DFT results

1. Cd2MgSe3 (100) (space group No. 119), slab thickness = 8.6 Å: PET-OMat-S+D3(BJ) (machine-learned potential) E_surf 0.50 J/m²
2. ClFLi2 (11-20) (space group No. 156), slab thickness = 7.1 Å: DFT-PBE E_surf 0.02 J/m²
3. P4Sb2Zn3 (space group No. 215): DFT-PBE unit-cell parameter a 6.019 Å, mass per unit volume 4.292 g/cm³, mean distance to the closest neighbouring atom 2.583 Å, average nearest-neighbor distance around Zn (CN = 4) 2.593 Å
4. GaInSe2 (space group No. 160): r2SCAN+rVV10 average electron effective mass 0.11 m₀
5. BiSeTeTl (space group No. 160), V_Se[0] center, simulation box of 28 atoms: DFT-HSE06 calculated largest gap near EF 0.702 eV, calculated E_gap (HOMO-LUMO) 0.702 eV
6. Co (space group Fm-3m), (111) surface, 10.2 Å film: DFT-PBE E_surf 2.12 J/m²; vs measured: Co (Fm-3m): mean surface energy 1.95 J/m² (solid-vapour, near melting point)
7. delafossite AgInO2: DFT-PBE atomic volume 15.4 Å3/atom; vs measured: volume 14.63 Å³/atom (diffraction)
8. Ag3CsS2 (100) (space group No. 12), slab thickness = 14.6 Å: DFT-r2SCAN calculated energy band gap 0.80 eV
9. MoNW (110) (space group No. 10), slab thickness = 4.9 Å: DFT-PBEsol electron work function 4.73 eV
10. SiGe2N4 (space group P21/m), Sb substituting for Si, 1 in 4: DFT-PBE (remark: doubtful) net spin magnetic moment per cell 0.499 μ_B, max. atomic spin moment ms 0.102 μ_B
11. beta-MnO2 (100), slab thickness = 8.9 Å: PW91 (remark: not the ground state) electron work function 6.76 eV; vs measured: MnO2 (β, P42/mnm): work function 5.38 eV (pyrolytic, high vacuum after heat treatment)
12. GePb3C3Sn (space group P3m1), (11-20) surface, 7.9 Å film: DFT-PBEsol mean distance to the closest neighbouring atom 2.260 Å, height difference between the highest and lowest nuclei in the film 7.614 Å, shortest nearest-neighbor distance 2.078 Å